With PBEsol, we obtain for Ta3N5 (Imm2) ((001) plane strained biaxially by -1.5%) a calculated lowest direct bandgap of 1.347 eV.

With PBEsol, we obtain for ordered Hf0.5Zr0.5O2 (Pc) an electron effective mass of 1.37 mₑ.

With PBE, we obtain for PtNiSi2 (Pmn2_1) an electronic DOS in a window of about ±0.2 eV centered on the Fermi energy of 0.271 states/eV per atom.

With PET-OMAD-S (machine-learned potential), we obtain for a sheet of GeGaSbTe4 (in-plane strain: +1.2%, biaxial) an energy difference ΔE with respect to the unstrained lattice of 1.622 meV/atom and an average in-plane stress σ_2D (+ tensile, − compressive) of 1.016 N/m.

Calculations on Al2NP (P-6m2) with r2SCAN (remark: doubtful: the gap is so narrow that the bands may be inverted) yield an orientationally averaged effective hole mass (harmonic average) of 0.082 mₑ.

Calculations on CoGa4 (Im-3m) with PBE yield an electronic DOS in a window of about ±0.4 eV centered on the Fermi energy of 0.755 states/eV per atom and a highest zone-center phonon frequency of the computed cell of 294.3 1/cm.

Calculations on YScTa2O8 (C2) with PBE yield a formation enthalpy of -3.20 eV per atom.

With PBEsol, we obtain for BiSbS3 (C2) (remark: doubtful: it relaxed to a cell whose proportions differ from the given one's by over 8%) an average volume per atom of 24.3 Å^3/atom.

Calculations on corundum-type Ti2O3 (R-3c) ((0001) plane strained biaxially by +3%) with PET-OMat-S (machine-learned potential) yield an average volume per atom of 10.8 Å^3/atom. Measurements on unstrained Ti2O3 (R-3c) find a volume of 10.44 Å³/atom (diffraction).

Calculations on Ge2Sb2Se5 (Cm) with PBEsol yield an average volume per atom of 25.2 Å^3/atom.

With PBE, we obtain for NdV2Fe10 (Immm) an average volume per atom of 13.2 Å^3/atom.

Calculations on MgAgHgSn (F-43m) with r2SCAN yield a calculated E_gap of 0.00 eV.

Calculations on In4P3N (P-43m) ((001) plane strained biaxially by -0.8%) with GFN1-xTB (tight binding) yield an average volume per atom of 24.1 Å^3/atom.

With PBE, we obtain for Ba2PbZrO6 (P4/mmm) an average volume per atom of 15.8 Å^3/atom.

With PBEsol, we obtain for ordered Ga0.2Al0.8As (Cm) (remark: doubtful) an electron effective mass of 0.32 mₑ.

With PBEsol, we obtain for CuBi (P63/mmc) (+3.6% uniaxial strain along [1-100]) an electronic DOS in a window of about ±0.2 eV centered on the Fermi energy of 0.412 states/eV per atom, a mean Fermi velocity ⟨v_F⟩ of 8.523 10⁵ m/s, an energy difference ΔE with respect to the unstrained lattice of 5.820 meV/atom and a tension-positive uniaxial stress of 2.677 GPa.

Calculations on spinel CdIn2Se4 (Fd-3m) with PET-OMat-S (machine-learned potential) yield a VRH shear modulus G of 14.24 GPa, a Hill-averaged Young's modulus of 39.06 GPa, an elastic stiffness coefficient c11 of 60.48 GPa, an elastic stiffness coefficient c12 of 45.79 GPa, an elastic stiffness coefficient c44 of 22.13 GPa and a Poisson's ratio (Voigt–Reuss–Hill average) of 0.372.

With LDA, we obtain for Ga3AlN3Sb (P3m1) (+3% biaxial strain in the (0001) plane, other dimensions held) (remark: doubtful) an electronic DOS in a window of about ±0.2 eV centered on the Fermi energy of 0.127 states/eV per atom.

With PBEsol, we obtain for Cu3Ag3Sn2 (Pmm2) ((001) plane strained biaxially by -1%) an a of 4.430 Å, a lattice constant b of 5.751 Å, a c-axis length of 5.037 Å, a ρ of 9.727 g/cc, an average nearest-neighbor distance ⟨d_NN⟩ of 2.738 Å and a shortest Ag nearest-neighbour distance of 2.737 Å.

With PBEsol, we obtain for TiNbO4 (I-4m2) ((001) plane strained biaxially by +1.6%) a magnetic moment per atom of 0.10 μ_B/atom.

Calculations on InBaH3 (Pm-3m) with SevenNet-0 (machine-learned potential) yield a lowest zone-centre optic mode frequency (negative when imaginary) of -350.0 1/cm.

Calculations on ordered Si0.5Sn0.5 (Cm) ((010) plane strained biaxially by -2%) with PBEsol yield an average volume per atom of 26.1 Å^3/atom.

Calculations on Sr2TiMnO6 (P4/mmm) with PBE (remark: not the ground state) yield a maximum site-projected spin moment of 2.575 Bohr magnetons.

With r2SCAN, we obtain for LaYAl2O6 (R32) a calculated lowest direct bandgap of 5.316 eV.